SevenNet-l3i5 (machine-learned potential) gives TiWC (space group I41md) (remark: doubtful: it relaxed to a cell whose proportions differ from the given one's by over 8%) a cell volume per atom of 12.6 Å³ per atom.
SevenNet-0 (machine-learned potential) predicts that hexagonal zirconium monoxide has a cell volume per atom of 12.7 Å³ per atom. In experiments on ZrO (Fm-3m), the volume is 12.33 Å³/atom (diffraction).